DFT results

* AuTe₂Cl in Cmcm, temperature: 300, doping: 20: r2SCAN computed Eg with SOC (negative values indicate band overlap) -0.27 eV
* Ga₄Ni₃Na₆K₂ in C2/m: r2SCAN+rVV10 D_calc 2.50 g cm⁻³, decomposition energy ΔEd (compound minus competing phases) 81 meV atom⁻¹, cohesion energy 2.49 eV per atom, total DOS at the Fermi energy 0.42 per eV per atom
* Ta2Si2N5 in P-6m2: r2SCAN+rVV10 total magnetic moment per atom 0.08 μB per atom
* AlHo₂Ge₂ in P4/mbm: PBEsol, Reuss's bound at 300 K Reuss lower bound on the bulk modulus at room temperature from GGA-PBEsol 81.4 GPa
* MoCs₂Se₄ in Pnma: r2SCAN, of the electrons alone, at long wavelengths birefringence Δn 0.075, real part of the refractive index 2.187
* Au₃K₃Sb₂ in R-3m: r2SCAN+rVV10 with independent particles and r2SCAN+rVV10's gap independent-particle electronic dielectric constant 11.42, polarization anisotropy of the absorption onset 0.72 eV
* Nb₁₇SmO₄₄ in I-4: r2SCAN, of the electrons alone, at long wavelengths real part of the refractive index 2.280, birefringence Δn 0.002
* Ba3Pt2Bi3 in Cm: r2SCAN D_calc 8.46 g cm⁻³, decomposition energy ΔEd (compound minus competing phases) 38 meV atom⁻¹, cohesion energy 3.94 eV per atom, total DOS at the Fermi energy 0.63 per eV per atom
* BC₂N in R3m: r2SCAN TDDFT absorption depth at 30.4 nm 23.9 nm, TDDFT absorption depth at 58.4 nm 4.8 nm, reflectance at a wavelength of 30.4 nm from time-dependent density functional theory 4.6 %, reflectance at a wavelength of 58.4 nm from time-dependent density functional theory 40.7 %
* cadmium monouranate (CdUO₄) in Cmmm, temperature: 600, doping: 20: r2SCAN transport effective mass of electrons for n = 10²⁰ cm⁻³ at 600 K 13.54 mₑ, Nv*K* for electrons (n = 10²⁰ cm⁻³, T = 600 K) 0.3, n-type PF_max (best axis, 600 K, τ = 10 fs) 29.5 μW/(cm K²), hole conductivity effective mass m*c (p = 10²⁰ cm⁻³, T = 600 K) 6.15 mₑ, Fermi surface complexity factor at 600 K for a hole concentration of 10²⁰ cm⁻³ 1.0, peak thermoelectric power factor (PF) for holes along the most favourable axis at 600 K with a constant relaxation time of 10 fs 45.9 μW/(cm K²)
* Ir₅Sc₂SiB₂ in P4/mbm: r2SCAN atomic volume 13.1 Å³ per atom [observed: volume 13.06 Å³/atom (diffraction)]
* Pt₂Nb in Immm: r2SCAN atomic volume 15.8 Å³ per atom [observed: volume 15.60 Å³/atom (diffraction)]